According to GFN1-xTB (tight binding), SnSi₂Ge₃ in Imm2, No. 44 has a bulk modulus of 75 GPa. According to SevenNet-l3i5 (machine-learned potential), GaTaC₂ in P6₃mc, No. 186 has a bulk modulus of 244 GPa. According to optB88-vdW, rock-salt NbC in Fm-3m has a bulk modulus of 295 GPa. In the lab, it shows a bulk modulus of 311 GPa (NaCl type). According to DFT (PBE), cubic PbMoO₃ has a bulk modulus of 188 GPa. At the PET-MAD-S 1.6 (machine-learned potential) level, NbTaMo2 in Fm-3m shows a bulk modulus of 160 GPa. According to EAM (force field), Fe₄CoPt₅ in P4/mmm, No. 123 has a bulk modulus of 217 GPa. According to PW91, fluorite-type lanthanum dihydride has a bulk modulus of 62 GPa. As measured, it has a bulk modulus of 66.7 GPa (at room temperature, by high-pressure x-ray diffraction). At the PET-OMat-S (machine-learned potential) level, HfZrMo₂N₄ in C2, No. 5 shows a bulk modulus of 277 GPa.